r2SCAN+rVV10 predicts that a LaRuSi(001) slab in P4/nmm has a vacuum work function of 2.5 eV.

GGA-PBE gives a Ba2IrAu(110) slab in Fm-3m a vacuum work function of 2.8 eV.

GGA-PBE predicts that a B2 cobalt aluminide(210) slab in Pm-3m (non-spin-polarized) has a vacuum work function of 4.3 eV.

GGA-PBE predicts that the (110) surface of Ni3VS4 in P-43m (no spin) has a vacuum work function of 5.3 eV.

GGA-PBE gives a SrCe4Rh5(010) slab in Cmcm a vacuum work function of 2.4 eV.

r2SCAN+rVV10 predicts that the (120) surface of Ba3PdO in Pnma has a vacuum work function of 2.4 eV.

GGA-PBE predicts that the (311) surface plane of CeTe (cerium monotelluride) in Fm-3m has a vacuum work function of 3.4 eV.

r2SCAN+rVV10 predicts that the (10-12) surface of CeRhSb in P63/mmc has a vacuum work function of 3.6 eV.

GGA-PBE predicts that a LiPt2Sn(111) slab in Fm-3m has a vacuum work function of 3.5 eV.

r²SCAN gives a Zr2CuSb3(001) slab in P-4m2 a vacuum work function of 4.7 eV.

GGA-PBE gives a B2 CoBe(210) slab (non-spin-polarized) a vacuum work function of 4.6 eV.

r²SCAN predicts that a BaAgGe(10-12) slab in P6_3/mmc has a vacuum work function of 3.3 eV.

r²SCAN predicts that a Mg3Au(21-30) slab in P6_3/mmc has a vacuum work function of 3.7 eV.

GGA-PBE gives a Th3Si2(110) slab in P4/mbm a vacuum work function of 3.0 eV.

GGA-PBE predicts that a LuPt(111) slab in Cmcm has a vacuum work function of 3.7 eV.

GGA-PBE gives a Zr2Ir(001) slab in I4/mmm a vacuum work function of 4.0 eV.

GGA-PBE predicts that a Cs4LiSiO4(100) slab in I-4 has a vacuum work function of 1.4 eV.

r²SCAN gives a D023-ZrGa3(110) slab a vacuum work function of 4.0 eV.

GGA-PBE gives a FeBe3(111) slab in Pm-3m a vacuum work function of 5.1 eV.

r²SCAN predicts that a RaSrNi2Si2(010) slab in Pmc2_1 (non-spin-polarized) has a vacuum work function of 1.9 eV.

r²SCAN predicts that a CuPtSbS2(130) slab in Cmc2_1 has a vacuum work function of 5.1 eV.

r2SCAN+rVV10 predicts that a Li4Sc5Po6Te4(0001) slab in P-3m1 has a vacuum work function of 5.6 eV.

r²SCAN predicts that a BaNiC(100) slab in Pnma has a vacuum work function of 1.3 eV.

GGA-PBE predicts that a BaCu(0001) slab in P6_3/mmc has a vacuum work function of 2.4 eV. Measurements on BaCu (P63/mmc) find a work function of 2.5 eV.

r²SCAN predicts that a Ni3GaSb(11-20) slab in P-6m2 (non-spin-polarized) has a vacuum work function of 4.7 eV.

r²SCAN predicts that the (0001) surface of SmPdP in P63/mmc has a vacuum work function of 2.5 eV.

GGA-PBE gives a B2 RhBe(310) slab a vacuum work function of 4.5 eV.

r²SCAN gives a Ca3Cu2Si2(0001) slab in R-3m a vacuum work function of 3.0 eV.

r2SCAN+rVV10 predicts that an Ac2RuGa(001) slab in Pmmn has a vacuum work function of 2.4 eV.

r2SCAN+rVV10 predicts that a Pa3In(110) slab in I4/mmm has a vacuum work function of 3.8 eV.

r²SCAN gives a CsCl-type nickel beryllide(310) slab (non-spin-polarized) a vacuum work function of 4.4 eV.

GGA-PBE gives a Ba2Rh(0001) slab in P-3m1 a vacuum work function of 2.0 eV.